{"compound": "orthorhombic Na2Mg(PO4)F", "space_group": "#60", "method": "r2SCAN meta-GGA", "magnetic moment [μB per atom]": 0.00}
{"compound": "monoclinic RbNaSiO3", "space_group": "#4", "method": "a learned potential, harmonic, on a structure that the potential relaxed and DFT didn't", "lowest optical phonon at Γ (negative if imaginary) by a learned potential [cm⁻¹]": 39, "highest phonon at Γ without the LO shift by a learned potential [cm⁻¹]": 1109, "lowest phonon among the waves that double the cell (negative if imaginary) by a learned potential [cm⁻¹]": 22, "top of the phonon spectrum by a learned potential [cm⁻¹]": 1114, "mean phonon frequency by a learned potential [cm⁻¹]": 381, "ratio of the lowest phonon gap's upper edge to its lower (1 if there is no gap) by a learned potential": 1.05}
{"compound": "cubic KReO3", "space_group": "#221", "method": "r2SCAN meta-GGA", "formation energy [eV per atom]": -1.89}
{"compound": "orthorhombic Ca2Hg", "space_group": "#62", "method": "r²SCAN+rVV10", "calculated band gap [eV]": 0.00}
{"compound": "hexagonal scandium disilicide", "space_group": "#191", "method": "r2SCAN meta-GGA", "volume [Å³ per atom]": 16.8, "experiment": "volume = 15.02 Å³/atom (diffraction)"}
{"compound": "tetragonal LiVP", "space_group": "#129", "method": "DFT (PBEsol)", "formation energy [eV per atom]": -0.71}
{"compound": "hexagonal scandium trifluoride", "space_group": "#191", "method": "r2SCAN meta-GGA", "ratio of the best direction's lattice thermal conductivity to the worst's at 300 K by the Boltzmann equation in r2SCAN": 1.39, "lattice thermal conductivity in its worst direction at 300 K by the Boltzmann equation in r2SCAN [W/(m K)]": 2.81, "mean width of the phonons, as a share of their frequency, at 300 K by the Boltzmann equation in r2SCAN [%]": 7.4, "lattice thermal conductivity in its best direction at 300 K by the Boltzmann equation in r2SCAN [W/(m K)]": 3.90, "free path beyond which half of the heat is carried at 300 K by the Boltzmann equation in r2SCAN [nm]": 2.1, "mean lattice thermal conductivity with one isotope of each element at 300 K by the Boltzmann equation in r2SCAN [W/(m K)]": 3.18}
{"compound": "monoclinic NaSbBr2F2", "space_group": "#15", "method": "r2SCAN meta-GGA", "formation energy [eV per atom]": -1.87}